{"compound": "IrSF", "space_group": "P3m1", "method": "rVV10", "formation energy [eV atom⁻¹]": -0.93}
{"compound": "GdLuNi4Al10", "space_group": "C2/m", "method": "PBEsol", "formation energy [eV atom⁻¹]": -0.56}
{"compound": "CaZn4Si3", "space_group": "P4/mmm", "method": "PET-OMAD-S (machine-learned potential)", "formation energy [eV atom⁻¹]": -0.18}
{"compound": "antiperovskite Ba3SnO", "space_group": "Pm-3m", "method": "PBEsol", "formation energy [eV atom⁻¹]": -1.46}
{"compound": "Ta2VO6", "space_group": "Cm", "method": "PBEsol", "formation energy [eV atom⁻¹]": -2.71}
{"compound": "HfZr3Ru4Co16", "space_group": "P-43m", "method": "PET-OMat-S (machine-learned potential)", "formation energy [eV atom⁻¹]": -0.17}
{"compound": "roquesite (copper indium disulfide)", "experiment": "formation enthalpy -221.7 kJ/mol", "method": "r2SCAN", "formation energy [eV atom⁻¹]": -0.65}
{"compound": "HgTl4S2", "space_group": "P-1", "method": "PET-MAD-S 1.6+D3(BJ) (machine-learned potential)", "formation energy [eV atom⁻¹]": -0.37}
{"compound": "Ti2NbCo3", "space_group": "Imma", "method": "LDA", "remark": "doubtful: it includes the strain energy of another functional's geometry", "formation energy [eV atom⁻¹]": -0.37}
{"compound": "Cs2Se3", "space_group": "Cmc21", "method": "WC", "remark": "doubtful: it includes the strain energy of another functional's geometry", "formation energy [eV atom⁻¹]": -0.83}
{"compound": "Ti2VFe", "space_group": "P4/mmm", "method": "PBEsol", "formation energy [eV atom⁻¹]": -0.18}
{"compound": "Na2AgCl3", "space_group": "Immm", "method": "PBEsol", "formation energy [eV atom⁻¹]": -1.36}
{"compound": "Fe3Co4", "space_group": "I4/mmm", "method": "PBEsol", "formation energy [eV atom⁻¹]": -0.01}
{"compound": "ZrSiP2", "space_group": "Pm", "method": "LDA", "remark": "doubtful: it includes the strain energy of another functional's geometry", "formation energy [eV atom⁻¹]": -0.86}
{"compound": "Sc3RhNi2Si2Ge", "space_group": "Pm", "method": "LAK", "remark": "doubtful: it includes the strain energy of another functional's geometry", "formation energy [eV atom⁻¹]": -0.84}
{"compound": "NiCu8", "space_group": "I4/mmm", "method": "WC", "remark": "doubtful: it includes the strain energy of another functional's geometry", "formation energy [eV atom⁻¹]": 0.01}
{"compound": "In5Ga2AsSb6", "space_group": "Cm", "method": "LDA", "remark": "doubtful: it includes the strain energy of another functional's geometry", "formation energy [eV atom⁻¹]": -0.11}
{"compound": "Pt2Cu13", "space_group": "P-1", "method": "PBEsol", "formation energy [eV atom⁻¹]": -0.06}
{"compound": "Mo5Se8Te2", "space_group": "Cm", "method": "r2SCAN", "remark": "doubtful: it includes the strain energy of another functional's geometry", "formation energy [eV atom⁻¹]": -0.65}
{"compound": "Sn4Si3Ge", "space_group": "P3m1", "method": "AM05", "remark": "doubtful: it includes the strain energy of another functional's geometry", "formation energy [eV atom⁻¹]": 0.09}
{"compound": "Bi3SbS2Te4", "space_group": "Pm", "method": "r²SCAN+rVV10", "remark": "doubtful: it includes the strain energy of another functional's geometry", "formation energy [eV atom⁻¹]": -0.27}
{"compound": "SrCu4Ga4", "space_group": "I4/m", "method": "BEEF-vdW", "remark": "doubtful: it includes the strain energy of another functional's geometry", "formation energy [eV atom⁻¹]": -0.14}
{"compound": "Ba2Sn3O8", "space_group": "C2/m", "method": "PBEsol", "formation energy [eV atom⁻¹]": -2.15}
{"compound": "SrYAu2Zn2", "space_group": "P-3m1", "method": "r²SCAN+SOC", "formation energy [eV atom⁻¹]": -0.71}